[PET-OMAD-S (machine-learned potential)] MgCdZn2S4 (space group R3m, no. 160), -1.5% biaxial strain in the (0001) plane: cell volume per atom = 21.0 Å³ per atom
[SevenNet-0 (machine-learned potential)] MnIrCoSn (space group F-43m, no. 216): cell volume per atom = 14.7 Å³ per atom
[PET-OMat-S (machine-learned potential)] TaAu2 (space group Immm): cell volume per atom = 17.5 Å³ per atom
[r²SCAN] PbSn4HgSe6 (space group P2/m), +2% biaxial strain in the (010) plane: cell volume per atom = 27.6 Å³ per atom
[BEEF-vdW] CdSiAsN (space group I212121): cell volume per atom = 18.6 Å³ per atom
[HSE06+D3] PICl6 (space group P-42_1m, no. 113), at 2 GPa: cell volume per atom = 27.8 Å³ per atom
[r²SCAN] OsGa2 (space group Fddd, no. 70): cell volume per atom = 14.1 Å³ per atom
[r²SCAN] Al4BN4P (space group R3m, no. 160): cell volume per atom = 10.8 Å³ per atom
[GFN1-xTB (tight binding)] Sn3GeSi2 (space group C222_1, no. 20): cell volume per atom = 27.8 Å³ per atom
[r²SCAN+rVV10] Mo2RhCo (space group P4/mmm, no. 123): cell volume per atom = 13.6 Å³ per atom
[r²SCAN] TiAg (space group R-3m, no. 166): cell volume per atom = 17.0 Å³ per atom; vs observed: TiAg (P4/mmm): volume = 17.17 Å³/atom (diffraction)
[r²SCAN+D3(BJ)] TiSn2Se3S3 (space group R3): cell volume per atom = 23.7 Å³ per atom
[HSE] Sb2SO6 (space group Ccce, no. 68): cell volume per atom = 12.5 Å³ per atom
[LDA] TiAl3 (space group Fm-3m): cell volume per atom = 15.5 Å³ per atom
[r²SCAN] Fe5Co6In (space group Immm, no. 71), -1.6% biaxial strain in the (001) plane: cell volume per atom = 11.8 Å³ per atom
[GGA-PBEsol] Zr4SiN5 (space group R-3m, no. 166): cell volume per atom = 11.0 Å³ per atom
[MACE-MPA-0 (machine-learned potential)] Ca2Cd4Zn3Ga (space group P-4m2, no. 115): cell volume per atom = 22.9 Å³ per atom
[r²SCAN] Ba2SrIn3Sn3H3 (space group R3): cell volume per atom = 26.2 Å³ per atom
[HSE] Cd2Zn4STe2Se3 (space group Cm, no. 8): cell volume per atom = 26.3 Å³ per atom
[HSE] rock-salt LaN (space group Fm-3m), at 9 GPa (remark: doubtful: the result may have an error that comes from the set-up or the analysis): cell volume per atom = 17.6 Å³ per atom; vs observed: LaN (Fm-3m) at ambient pressure: volume = 18.30 Å³/atom (diffraction)
[HSE] Pb2SeTe (space group Imma): cell volume per atom = 32.0 Å³ per atom
[GGA-PBEsol] HfNi6Ge6 (space group P6/mmm, no. 191): cell volume per atom = 13.1 Å³ per atom
[SOGGA] rock-salt scandium phosphide (space group Fm-3m, no. 225): cell volume per atom = 17.9 Å³ per atom; vs observed: volume = 18.74 Å³/atom (diffraction)
[PET-OMat-S (machine-learned potential)] Fe5Ga3 (space group Cmmm, no. 65) (remark: doubtful: it relaxed to a cell whose proportions differ from the given one's by over 8%): cell volume per atom = 12.4 Å³ per atom
[r²SCAN] Mg3NbO4 (space group Cmmm, no. 65): cell volume per atom = 9.8 Å³ per atom
[PET-OMAD-S (machine-learned potential)] La2AsPO8 (space group I-4, no. 82), +2% uniaxial strain along [100] (remark: doubtful: the cells may differ in a second way, such as a distortion that only some of them made, so their differences needn't come from the stated change): cell volume per atom = 13.2 Å³ per atom
[GGA-PBEsol] Ag5In2Sn2 (space group P-3m1), at 0.5 GPa: cell volume per atom = 20.1 Å³ per atom
[PET-OMat-S (machine-learned potential)] Ga2InNAs2 (space group P3m1, no. 156): cell volume per atom = 21.4 Å³ per atom
[GGA-PBEsol] Fe4PtPd (space group F-43m, no. 216), +2% uniaxial strain along [001]: cell volume per atom = 12.4 Å³ per atom
[LAK] LaAg2InO2Se2 (space group P4mm, no. 99): cell volume per atom = 20.2 Å³ per atom
[r²SCAN] Sn2BiScSe2S3 (space group Cm, no. 8): cell volume per atom = 26.9 Å³ per atom
[GGA-PBEsol] Mn3CdO4 (space group R-3m): cell volume per atom = 11.2 Å³ per atom